With PBEsol, we obtain for θ-MnN in I4/mmm (+3% uniaxial strain along [110]) a net magnetic moment μ of 0.00 Bohr magnetons per atom.

With PBEsol, we obtain for Ti3Fe6In2Ga in Immm a net magnetic moment μ of 0.22 Bohr magnetons per atom.

With optPBE-vdW, we obtain for Cr3WSb8 in P422 (-1.2% biaxial strain in the (110) plane) a net magnetic moment μ of 0.62 Bohr magnetons per atom.

Calculations on LaNiO2 in P4/mmm with r2SCAN yield a net magnetic moment μ of 0.23 Bohr magnetons per atom.

Calculations on CuPd5Ti2 in I4/mmm with HSEsol yield a net magnetic moment μ of 0.16 Bohr magnetons per atom.

Experiment gives MnAu4 (I4/m) a saturation moment per atom of 0.83 μB (Ni4Mo type, 0 K, ordered state). With PBEsol, we obtain for MnAu4 in I4/m a net magnetic moment μ of 0.81 Bohr magnetons per atom.

Calculations on Cl6MoNa in R-3 (+3% uniaxial strain along [0001], other dimensions held) with r2SCAN yield a net magnetic moment μ of 0.12 Bohr magnetons per atom.

With HISS, we obtain for orthorhombic CuO2Sr a net magnetic moment μ of 0.25 Bohr magnetons per atom.

Calculations on CrF6Sb in R-3 with HSE06 (remark: doubtful: it relaxed to a cell whose proportions differ from the given one's by over 8%) yield a net magnetic moment μ of 0.38 Bohr magnetons per atom.

With HSE06, we obtain for NdInOSe2 in P4/nmm a net magnetic moment μ of 0.60 Bohr magnetons per atom.

Calculations on Fe2MnS4 in C2/m with HSE06 (remark: doubtful: the cells may be in different spin or electronic states, so their differences needn't come from the stated change) yield a net magnetic moment μ of 0.71 Bohr magnetons per atom.

Experimentally, unstrained Ni0.5Pt0.5 (alloy, Fm-3m) has a saturation moment per atom of 0.22 μB (average moment per atom). Calculations on NiPt in P4/mmm (on the lattice of RuPt) with LDA yield a net magnetic moment μ of 0.52 Bohr magnetons per atom.

With HSE06, we obtain for GaMnNi in P6_3/mmc a net magnetic moment μ of 1.46 Bohr magnetons per atom.

In the lab, unstrained CoFe (CsCl type (B2), Pm-3m) shows a saturation moment per atom of 2.35 μB (atomically ordered). Calculations on B2 CoFe in Pm-3m (+2.4% biaxial strain in the (110) plane, other dimensions held) with r²SCAN+rVV10 yield a net magnetic moment μ of 2.43 Bohr magnetons per atom.

Experiment gives Fe0.25Pt0.75 (alloy, Fm-3m) a saturation moment per atom of 0.94 μB (4.2 K, magnetization). With r²SCAN+rVV10, we obtain for L12 FePt3 a net magnetic moment μ of 1.20 Bohr magnetons per atom.

Calculations on CrF6Pb in R-3 (on the lattice of CaCrF6) with MS-B86bl yield a net magnetic moment μ of 0.25 Bohr magnetons per atom.

With HSE06, we obtain for SiTe8V4 in F-43m a net magnetic moment μ of 0.61 Bohr magnetons per atom.

With PBEsol+SOC, we obtain for V2Co3 in I4/mmm (at 4 GPa) a net magnetic moment μ of 0.37 Bohr magnetons per atom.

With HISS, we obtain for FeAsO4 in I41md (remark: doubtful: the run may have ended in a false, metastable or unconverged electronic or spin state) a net magnetic moment μ of 0.17 Bohr magnetons per atom.

With r2SCAN, we obtain for TiAgSn in F-43m (on the lattice of ScAgSn) a net magnetic moment μ of 0.32 Bohr magnetons per atom.

Calculations on Co2Fe3Ni in P2/m with SCAN+rVV10 yield a net magnetic moment μ of 2.18 Bohr magnetons per atom.

Calculations on Mn4S2Te3Zn in R3m (on the lattice of ZnCd4S2Te3) with PBEsol yield a net magnetic moment μ of 1.98 Bohr magnetons per atom.

With HSE06, we obtain for Mn2Ga2S5 in P-3m1 (remark: not the ground state) a net magnetic moment μ of 1.11 Bohr magnetons per atom.

Calculations on FeO6Sr2Zr in Fm-3m with LDA+U yield a net magnetic moment μ of 0.40 Bohr magnetons per atom.

With LDA, we obtain for Fe3Mn in Pm-3m a net magnetic moment μ of 1.78 Bohr magnetons per atom.

Calculations on Co5Nb in P-62m (on the lattice of MnCo5) with r2SCAN yield a net magnetic moment μ of 1.05 Bohr magnetons per atom.

With SCAN, we obtain for BiS2Ti in P-6m2 a net magnetic moment μ of 0.23 Bohr magnetons per atom.

Calculations on CrV5 in P4/mmm (on the lattice of Ta5Cr) with WC (remark: doubtful) yield a net magnetic moment μ of 0.26 Bohr magnetons per atom.

As measured, Fe3Sn (P63/mmc) has a net moment of 1.7 μB/atom (at 2 K, by SQUID magnetometry, on a single crystal). Calculations on D019 Fe3Sn (+2.4% biaxial strain in the (0001) plane) with SCAN yield a net magnetic moment μ of 1.99 Bohr magnetons per atom.

With AM05, we obtain for F3GaV in Pm-3m a net magnetic moment μ of 0.00 Bohr magnetons per atom.

Calculations on VH4O2Br2 in C2/m with LDA (remark: not the ground state) yield a net magnetic moment μ of 0.33 Bohr magnetons per atom.

Calculations on Ba2F2OSe2V2 in I4/mmm (+1.5% uniaxial strain along [100]) with AM05 (remark: not the ground state) yield a net magnetic moment μ of 0.32 Bohr magnetons per atom.